Calculated properties

rhombohedral In$_2$Au$_3$Sb$_5$ (R3m) by GGA-PBEsol -> formation energy 0.12 eV per atom
hexagonal AlZr (11$\bar{2}$0) surface (P$\bar{6}$m2), 9.2 Å film by r²SCAN -> density of states within about 0.2 eV of the Fermi level 0.721 states/eV per atom
CsKBa4As2Br4 (Imm2) by PET-OMat-S (machine-learned potential) -> shear modulus (Hill average) 9.99 GPa, Young's modulus (Hill average) 25.73 GPa, highest zone-centre vibration of the computed cell 171.8 cm⁻¹, energy of mixing from CsBa2AsBr2 and KBa2AsBr2 in the P-6m2 structure 2.071 meV/atom
orthorhombic NbWGeSi$_3$ (Amm2), neutral Ge$_{W}$ center, 36-atom cell by GGA-PBE -> density of states within about 0.4 eV of the Fermi level 0.325 states/eV per atom
HfGeO4 (I-4m2), (100) surface, 3.8 Å film by GGA-PBE -> electron affinity 4.44 eV
orthorhombic CrOCl (Pmmn), two-dimensional structure, 1 layer by GGA-PBE -> computed band gap 0.93 eV [experiment: bulk CrOCl (Pmmn): band gap 2.8 eV]
monoclinic ordered Sc$_{0.5}$In$_{0.25}$Al$_{0.25}$N (P2/m), under -0.5% of biaxial strain in the (001) plane (on the ordered crystal's own axes) by LDA -> lattice constant a 5.281 Å, lattice constant b 3.118 Å, lattice constant c 5.426 Å
TiTaAl4 (Amm2) by optB88-vdW -> density of states within about 0.2 eV of the Fermi level 0.419 states/eV per atom
theta-Al$_2$O$_3$ by PBE0@PBE -> computed widest gap near the Fermi level 7.313 eV, computed gap between filled and empty levels 7.313 eV [experiment: band gap 7.4 eV (θ)]
monoclinic SnSi$_5$C$_6$ (Cm) by PBE+D3(BJ) (remark: doubtful: it includes the strain energy of another functional's geometry) -> formation energy -0.03 eV per atom
rhombohedral ordered Sr$_{0.5}$Ca$_{0.5}$O (R$\bar{3}$m), P$_{O}$ center, 1 in 14 by r²SCAN -> substitution energy 6.80 eV
vacancy-ordered double perovskite Cs$_2$HfI$_6$, neutral V$_{Cs}$ center, 36-atom cell, from the pure elements by GGA-PBE -> formation energy 4.01 eV
tetragonal Ba$_4$BiAsSb$_2$O$_{12}$ (I4/mmm) by MACE-MPA-0 (machine-learned potential) (remark: doubtful: the cell and its end members may not have kept one structure) -> energy of mixing from Ba2BiSbO6 and Ba2AsSbO6 in the P4/mmm structure -23.44 meV/atom
rhombohedral ordered CdS$_{0.2}$Se$_{0.4}$Te$_{0.4}$ (11$\bar{2}$0) surface (R3m), 8.9 Å film by GGA-PBE -> electron affinity 4.24 eV
rhombohedral ordered Na$_{0.5}$Li$_{0.5}$NbO$_3$ (R3), Ba$_{Na}$ center, 1 in 4 by GGA-PBE (remark: doubtful: it includes the strain energy of another functional's geometry) -> substitution energy -0.44 eV
orthorhombic InGaAlP$_3$ (010) surface (Imm2), 5.9 Å film by GGA-PBEsol -> ionization potential 5.34 eV
rhombohedral B$_4$N$_3$P (R$\bar{3}$m), two-dimensional structure, 5 layers by HSE06@PBE (remark: doubtful) -> electron affinity 2.78 eV
Cd2SSe (Cm), neutral S vacancy (site 1 of 3), 36-atom cell, from the pure elements by r²SCAN -> formation energy 3.05 eV
orthorhombic Co$_2$NiAgAl$_4$ (Pmmm) by MACE-MPA-0 (machine-learned potential) -> formation energy -0.44 eV per atom
monoclinic ordered Ga$_{0.8}$Al$_{0.2}$As$_{0.2}$P$_{0.6}$Sb$_{0.2}$ (Cm) by SevenNet-l3i5 (machine-learned potential) -> volume 22.9 Å³ per atom
L12 PtNi$_3$ by GGA-PBEsol -> density of states within about 0.2 eV of the Fermi level 1.627 states/eV per atom, spin polarisation near the Fermi level -64.31 %, largest spin moment on one atom 0.679 μB
cotunnite-type CaH$_2$ (Pnma) by PBE+D3 -> computed band gap 3.04 eV
trigonal ordered GaP$_{0.5}$As$_{0.5}$ (P3m1), S$_{P}$ center, 1 in 9 by PET-OMat-S (machine-learned potential) -> substitution energy -0.02 eV
tetragonal SrPbMgMoO$_6$ (I$\bar{4}$) by GGA-PBEsol -> mean electron effective mass 1.12 electron masses
HfVO$_4$, (010) surface slab, about 13 Å thick ({110} on the underlying tetragonal axes), with S for the outermost O by HSE (remark: doubtful: this k-mesh is coarse for a metal) -> work function 6.05 eV
trigonal CrCdSTe (11$\bar{2}$0) surface (P3m1), 3.8 Å film by GGA-PBE -> ionization potential 4.27 eV
Bi2Sb2Se3Te3 (Pm), sheet, 1 layer by PBE+D3(BJ) -> cleavage energy 0.42 J/m²
2H-WSSe (P63mc), sheet, 3 layers by HSE06@PBE (remark: doubtful) -> ionization potential 3.86 eV
orthorhombic TiMo (010) surface (Cmmm), 14.0 Å film by GGA-PBEsol -> density of states within about 0.2 eV of the Fermi level 1.236 states/eV per atom
trigonal ordered SnS$_{1.4}$Se$_{0.6}$ (P3m1) by r²SCAN -> computed widest gap near the Fermi level 1.022 eV, computed gap between filled and empty levels 1.022 eV [experiment: SnS1.4Se0.6 (alloy, P-3m1): band gap 1.65 eV (300 K, optical absorption)]
In2B3N5 (Imm2) by PET-OMAD-S (machine-learned potential) -> elastic Debye temperature 704.0 K
rutile MgF$_2$ (P4$_2$/mnm) by PET-MAD-S 1.6+D3(BJ) (machine-learned potential) -> volume 10.7 Å³ per atom [experiment: volume 10.88 Å³/atom (diffraction)]